DFT results

hexagonal barium silver antimonide (BaAgSb) (P63/mmc) / r2SCAN / E_f -0.9 eV per atom
monoclinic neptunium tungsten oxide (NpWO6) (Pc) / r²SCAN+U / E_f -2.6 eV per atom
cubic cobalt germanide (Co3Ge) (Fm-3m) / r2SCAN / E_f 0.0 eV per atom
cubic Cs2Ni2Se3O12 (P213) / r²SCAN+U / E_f -1.2 eV per atom
orthorhombic CdK2SiTe2Se2 (Fmm2) / r²SCANh / E_f -0.9 eV per atom
cubic lutetium platinum phosphide (Lu4Pt3P4) (P-43m) / r²SCAN+rVV10 / E_f -1.1 eV per atom
Ti23MoN25Br12F11 (Pmm2) / r²SCAN+rVV10 / E_f -2.0 eV per atom
rock-salt GeS (Fm-3m) / r²SCAN+D4 / E_f -0.2 eV per atom; vs measured: GeS (orthorhombic, Pnma): formation enthalpy = -69 kJ/mol
rhombohedral nickel manganese fluoride (NiMn2F6) (R3) / r²SCAN+U / E_f -2.7 eV per atom
trigonal copper beryllium cobalt oxide (CuBe4CoO6) (P-3m1) / r²SCAN+U / E_f -2.4 eV per atom
monoclinic Ta2TiBi2Ca2O12 (Pc) / r2SCAN / E_f -2.8 eV per atom
rhombohedral PtAu3 intermetallic (R-3m) / r2SCAN / E_f 0.0 eV per atom
hexagonal copper chromium oxide (CuCrO2) (P63/mmc) / r²SCAN+U / E_f -1.8 eV per atom; vs measured: CuCrO2 (delafossite 3R, R-3m): formation enthalpy = -670.8 kJ/mol (powder, 298 K, third-law analysis of literature emf data with measured heat capacity)
PrIr2Si2 (I4/mmm) / r2SCAN / E_f -1.1 eV per atom
Nb19Ge5 (Pmmm) / r2SCAN / E_f -0.3 eV per atom
monoclinic zirconium niobium tungsten carbide (Zr3Nb2WC6) (C2/m) / r2SCAN / E_f -0.7 eV per atom
trigonal Al2Ti4CO (P-3m1) / r2SCAN / E_f -1.2 eV per atom
monoclinic manganese platinum oxide (MnPtO4) (P2/c) / r²SCAN+U / E_f -1.3 eV per atom
tetragonal beryllium zinc antimonide (BeZnSb4) (P41) / r2SCAN / E_f 0.0 eV per atom
cubic zirconium nitride (Zr7N8) (Fm-3m) / r2SCAN / E_f -1.9 eV per atom
rhombohedral Sr3BaCs4As4O12 (R3) / r2SCAN / E_f -2.2 eV per atom
Mg3In2B2 (P-6m2) / r2SCAN / E_f -0.1 eV per atom
cubic potassium tantalum tungsten oxide (K2TaWO6) (Fm-3m) / r2SCAN / E_f -2.6 eV per atom
trigonal strontium zirconium oxide (Sr2Zr7O16) (P-31m) / r2SCAN / E_f -3.6 eV per atom
trigonal Ge2TeCl3 (P3m1) / r²SCAN+rVV10 / E_f -0.6 eV per atom
orthorhombic calcium platinum tin oxide (CaPtSn2O6) (Cmmm) / r2SCAN / E_f -1.9 eV per atom
Sr3Cd3Sb4 (I-43d) / r²SCANh / E_f -0.7 eV per atom
cubic LiZrPtIn intermetallic (F-43m) / r2SCAN / E_f -0.9 eV per atom
tetragonal W5Al3 intermetallic (P-4m2) / r2SCAN / E_f 0.0 eV per atom
orthorhombic SrB2O4 (Pccn) / r2SCAN / E_f -2.9 eV per atom
MgZnTi2O6 (R3) / HSE06 / E_f -2.8 eV per atom
H2Xe (R-3m), no spin / r²SCAN+rVV10 / E_f 1.4 eV per atom